Calculated properties

Task: estimate the HSE06 result for alpha-titanium aluminum carbide 312.
Answer: cell length a 3.056 Å and length of lattice vector c 18.530 Å
In the lab, it shows a = 3.075 Å (312 MAX phase).

Q: What does PBE give for ZnEuGeS4 (space group Fddd)?
A: The cell length a is 12.274 Å, the unit-cell edge length b is 20.475 Å and the length of lattice vector c is 20.523 Å.
Experimentally, it has a = 12.234, b = 20.398, c = 20.682 Å (296 K, diffraction, on the paper's own axes).

Q: What does BLYP give for terbium manganite (space group Pnma)?
A: The cell length a is 6.050 Å, the unit-cell edge length b is 7.420 Å and the length of lattice vector c is 5.373 Å.
Measurements on it find a = 5.293, b = 5.838, c = 7.403 Å (orthorhombic distorted perovskite, 300 K, Pbnm setting, diffraction, on the paper's own axes).

Q: What does PBE+D3 give for o-Fe7C3 (space group Pnma)?
A: The cell length a is 4.472 Å, the unit-cell edge length b is 6.795 Å and the length of lattice vector c is 11.634 Å.
Experiment gives it a = 4.537, b = 6.892, c = 11.913 Å (diffraction, on the paper's own axes).

Q: What does revPBE+D3 give for CsCl-type TmAu (space group Pm-3m)?
A: The cell length a is 3.494 Å.
In the lab, it shows a = 3.516 Å (CsCl type, 298 K).

Q: What does revPBE+D3 give for monoclinic digallium triselenide?
A: The cell length a is 6.642 Å, the unit-cell edge length b is 11.548 Å, the length of lattice vector c is 6.626 Å and the crystallographic angle β is 108.99 °.
Experimentally, it has a = 6.661, b = 11.652, c = 6.649 Å (X-ray powder diffraction, on the paper's own axes).

Q: What does optB86b-vdW give for MgB4 (space group Pnma)?
A: The cell length a is 5.482 Å, the unit-cell edge length b is 4.397 Å and the length of lattice vector c is 7.408 Å.
Experimentally, it has a = 5.464, b = 4.428, c = 7.472 Å (diffraction, on the paper's own axes).

Task: estimate the vdW-DF2 result for wurtzite magnesium telluride.
Answer: cell length a 4.660 Å and length of lattice vector c 7.640 Å
Experiment gives MgTe (P63mc) a = 4.54, c = 7.39 Å (wurtzite, 298 K).

Task: estimate the revPBE result for manganese niobate (space group Pbcn).
Answer: cell length a 14.571 Å, unit-cell edge length b 5.900 Å and length of lattice vector c 5.126 Å
Measurements on MnNb2O6 (Pbcn) find a = 14.424, b = 5.761, c = 5.084 Å (diffraction, on the paper's own axes).

Q: What does B3LYP give for SnGa4Se7 (space group Pc)?
A: The cell length a is 7.837 Å, the unit-cell edge length b is 6.922 Å, the length of lattice vector c is 13.515 Å and the crystallographic angle β is 105.64 °.
Experimentally, SnGa4Se7 (Pc) has a = 7.577, b = 6.666, c = 13.023 Å (293 K, X-ray diffraction, on the paper's own axes).

Task: estimate the HSE06 result for Pt2Er (space group Fd-3m).
Answer: cell length a 7.594 Å
In experiments on it, a = 7.575 Å (diffraction).

Task: estimate the revPBE+D3 result for VCuRb2S4 (space group Fddd).
Answer: cell length a 5.388 Å, unit-cell edge length b 13.195 Å and length of lattice vector c 23.081 Å
Experiment gives it a = 5.448, b = 13.31, c = 23.431 Å (X-ray diffraction, on the paper's own axes).

Q: What does PBEsol give for CuCsS6 (space group P-1)?
A: The cell length a is 7.104 Å, the unit-cell edge length b is 10.753 Å, the length of lattice vector c is 11.078 Å, the unit-cell parameter α is 74.98 °, the crystallographic angle β is 85.91 ° and the lattice angle γ is 77.51 °.

Q: What does RPBE give for Nb2CAs MAX phase (space group P63/mmc)?
A: The cell length a is 3.352 Å and the length of lattice vector c is 12.050 Å.
In the lab, Nb2CAs (P63/mmc) shows a = 3.324 Å (powder, X-ray diffraction).

Task: estimate the PBEsol result for L12 ScPt3 (space group Pm-3m).
Answer: cell length a 3.951 Å
Experimentally, it has a = 3.958 Å (ordered Cu3Au type).

Q: What does r²SCAN+D3 give for Sr2CuO2Br2 (space group I4/mmm)?
A: The cell length a is 3.969 Å and the length of lattice vector c is 17.293 Å.
As measured, Sr2CuO2Br2 (I4/mmm) has a = 3.991, c = 17.136 Å (single crystal, single-crystal X-ray diffraction).

Q: What does vdW-DF3-opt2 give for W2BiSmO9 (space group Pnma)?
A: The cell length a is 32.558 Å, the unit-cell edge length b is 5.687 Å and the length of lattice vector c is 3.981 Å.
In experiments on it, a = 32.38, b = 5.664, c = 3.996 Å (293 K, diffraction, on the paper's own axes).

Q: What does optB86b-vdW give for Na2CdGe2Se6 (space group Cc)?
A: The cell length a is 7.562 Å, the unit-cell edge length b is 13.287 Å, the length of lattice vector c is 12.159 Å and the crystallographic angle β is 98.33 °.

Task: estimate the r²SCAN+rVV10 result for yttrium nickel borocarbide (space group I4/mmm).
Answer: cell length a 3.511 Å and length of lattice vector c 10.385 Å
As measured, it has a = 3.53, c = 10.57 Å (body-centered tetragonal, single crystal, x-ray diffraction).

Task: estimate the vdW-DF3-opt2 result for spinel-type potassium tetracyanocadmate.
Answer: cell length a 12.773 Å
As measured, it has a = 12.866 Å (cubic).

Task: estimate the revPBE+D3 result for blue bronze Mo10K3O30.
Answer: cell length a 18.584 Å, unit-cell edge length b 7.556 Å, length of lattice vector c 10.097 Å and crystallographic angle β 118.88 °

Q: What does r²SCAN+D3 give for Ru2Si3 (space group Pbcn)?
A: The cell length a is 11.028 Å, the unit-cell edge length b is 8.913 Å and the length of lattice vector c is 5.512 Å.
In the lab, it shows a = 10.991, b = 8.905, c = 5.495 Å (diffraction, on the paper's own axes).

Q: What does revPBE give for B2 InPd?
A: The cell length a is 3.330 Å.
Experiment gives it a = 3.22 Å (CsCl type).

Q: What does SCAN give for rock-salt AgF (space group Fm-3m)?
A: The cell length a is 4.905 Å.
As measured, AgF (Fm-3m) has a = 4.92 Å (cF8).